Formula; Symmetry; System; experimental value; Method; Result
V4GaC3; #194; -; -; r2SCAN; "D_calc 6.22 g/cm3; energy above the convex hull of competing phases 0 meV/atom; cohesive energy Ec 6.15 eV atom⁻¹; N(EF) 0.36 per eV per atom"
germanium oxide (GeO2); #217; -; GeO2 (P42/mnm): electronic permittivity 4.1 (in the basal plane); r2SCAN; "ε∞ 2.25; min ω_opt(Γ) 79 1/cm; highest Γ-point phonon frequency including LO–TO splitting 955 1/cm; average frequency ω_avg of the polar lattice vibrations 317 1/cm"
chalcopyrite silver aluminum ditelluride; -; -; band gap 2.27 eV (chalcopyrite, direct); an optimally tuned hybrid with spin-orbit coupling; calculated band gap 2.3 eV
trilithium arsenide (Li3As); #194; -; -; r²SCAN+U+rVV10; "a-axis lattice thermal conductivity κ_lat at 300 K (r2SCAN+U, phonon BTE) 3.53 W/mK; b-axis lattice thermal conductivity κl at T = 300 K from Boltzmann transport theory at the r²SCAN+U level 3.53 W/mK; phonon thermal conductivity in the c direction at 300 K from the BTE with r2SCAN+U force constants 3.38 W/mK; four-phonon contribution to the total scattering rate of heat-carrying phonons at 300 K (BTE, r2SCAN+U) 11.3 %; phonon mean free path at 50% cumulative lattice thermal conductivity at 300 K (BTE, r2SCAN+U) 15.1 nm; average κL at 300 K without isotope scattering (r2SCAN+U, phonon BTE) 3.50 W/mK"
Nb5Ge3B(0001); #193; -; -; r2SCAN; E_surf 2.1 J/m^2
MgGeAs2; I-42d; -; -; TASK; calculated Eg^dir − Eg (TASK) 0.00 eV
NdNiGa2; #65; -; -; r²SCAN+rVV10; color coordinate difference a* − b* -5.1
Pb2PtO4; #135; temperature: 300; -; Boltzmann equation in the hybrid HSE06; "average lattice thermal conductivity at 300 K from the Boltzmann transport equation (HSE06) 3.59 W/mK; smallest principal value of the HSE06 BTE lattice thermal conductivity tensor at 300 K 2.28 W/mK; lattice thermal conductivity anisotropy ratio κ_max/κ_min at 300 K (BTE, HSE06) 2.71; mean ratio of phonon linewidth to phonon frequency at 300 K from the Boltzmann equation with HSE06 force constants 2.17 %; HSE06 BTE fraction of phonon thermal conductivity arising from intermode tunneling at 300 K 5.80 %"